First-principles data

compound; space group; system; theory; volume [Å³/atom]; experiment
ordered Zr0.5Hf0.5S1.75Se0.25; Cm; 4 GPa; PBEsol; 21.0; -
ordered InGaS0.5Te2.5; Cm; (100) in-plane biaxial strain of +1.5%; PBEsol; 32.0; -
InBr; Cmcm; -1.5% biaxial strain in the (010) plane; AM05; 31.1; unstrained InBr (Cmcm): volume = 32.67 Å³/atom (diffraction)
Ni2SnCuIn2; P-6m2; -; PBEsol; 16.9; -